DFT results

CoPtCu [#156]; optB88-vdW (remark: not the ground state); mean atomic volume 13.2 Å^3/atom
CoGa3 [#136]; PET-OMat-S (machine-learned potential); mean atomic volume 16.0 Å^3/atom; vs measured: volume 15.60 Å³/atom (diffraction)
brownmillerite Sr2In2O5 [Ima2], -0.8% uniaxial strain along [100]; r2SCAN meta-GGA (remark: doubtful); directionally averaged hole effective mass (harmonic mean) 0.756 m₀
Ca3GeS [#74], -4.5% strain applied along the [010] axis; DFT (PBEsol); mean atomic volume 26.8 Å^3/atom